First-principles data

## In₃PAsSb in Pm, monoclinic, -2% biaxial strain in the (001) plane
PET-OMAD-S (machine-learned potential) results
volume per atom: 28 Å³ per atom

## Mg₃Hg₃Se₅Te in P3m1, trigonal
PBEsol results
bulk modulus B: 47 GPa

## CO₂ in P4₂/mnm, tetragonal, at 1 GPa
LDA results
remark: without LO-TO splitting
top zone-centre optical mode: 2442 cm-1
measured: CO2 (alpha-CO2 (cubic), Pa-3): highest zone-centre phonon 2344 cm⁻¹ (film, 65 K, infrared transmission spectroscopy)

## Ca₈Zn₆AlCd in Cmmm, orthorhombic
r2SCAN results
length of lattice vector a: 7.407 Å
cell length b: 14.80 Å
lattice constant c: 7.335 Å
crystal density: 3.521 g/cc
average nearest-neighbor distance: 3.171 Å

## SrAg2SnS3Se in P1
PET-OMat-S (machine-learned potential) results
minimum optical phonon frequency ω_min at the Γ point (imaginary modes negative): 38.05 cm-1

## GeH3BrClF in Pnma
HSE06+D3(BJ) results
theoretical minimum direct band gap: 3.947 eV
m_h* (harmonic average over directions): 2.562 m_e

## B20 CrGe in P213, +0.75% uniaxial strain along [111]
PBEsol results
length of lattice vector a: 4.706 Å
crystal density: 7.942 g/cc
average nearest-neighbor distance: 2.382 Å
smallest first-neighbour distance of chromium: 2.378 Å
distance from chromium to the furthest atom in its first coordination sphere: 2.906 Å
average transverse strain: -0.189 %
measured: unstrained CrGe (P213): a = 4.798 Å

## Ti₂InN MAX phase, +1.6% biaxial strain in the (10-10) plane
r2SCAN results
volume per atom: 15 Å³ per atom